MgAg2GeS4 (No. 82), (100) surface, 14.1-Å-thick slab by DFT-HSE06 → VBM depth below vacuum 6.8 eV
rock-salt SnSe (Fm-3m), (110) surface, 8.4 Å film by DFT-PBEsol → VBM depth below vacuum 4.6 eV [experimental value: SnSe (orthorhombic (GeS-type, Pnma)): ionisation energy = 4.92 eV ((100) face, XPS secondary cut-off)]
lanthanum orthoantimonate (No. 88), (001) surface, 8.7-Å-thick slab by DFT-HSE06 → VBM depth below vacuum 8.3 eV
SnTaNbO6 (No. 8), (010) surface, 7.7-Å-thick slab by WC → VBM depth below vacuum 6.3 eV
Cd3SSeTe (No. 186), (10-10) surface, 3.8-Å-thick slab by DFT-PBEsol → VBM depth below vacuum 5.2 eV
VPtSe4, P_Se center (site 3 of 4) in a sheet, 3.12% P doping by DFT-r2SCAN (remark: doubtful) → VBM depth below vacuum 5.4 eV
PbMn2Br6, atomically thin sheet by r2SCAN+rVV10 → VBM depth below vacuum 6.7 eV
tin niobate (No. 15), (001) surface, 8.3-Å-thick slab by optPBE-vdW → VBM depth below vacuum 7.0 eV
SrAuBi (No. 186), (11-20) surface, 7.2-Å-thick slab by DFT-PBEsol → VBM depth below vacuum 3.7 eV
Pb4GeSe5 (I4), (100) surface, 9.5 Å film by HSEsol → VBM depth below vacuum 5.0 eV
Ba2SrS3 (No. 164), (10-10) surface, 7.6-Å-thick slab by AM05 → VBM depth below vacuum 4.3 eV
SnGe2 (No. 141), (101) surface, 8.2-Å-thick slab passivated with hydrogen by DFT-PBEsol → VBM depth below vacuum 4.4 eV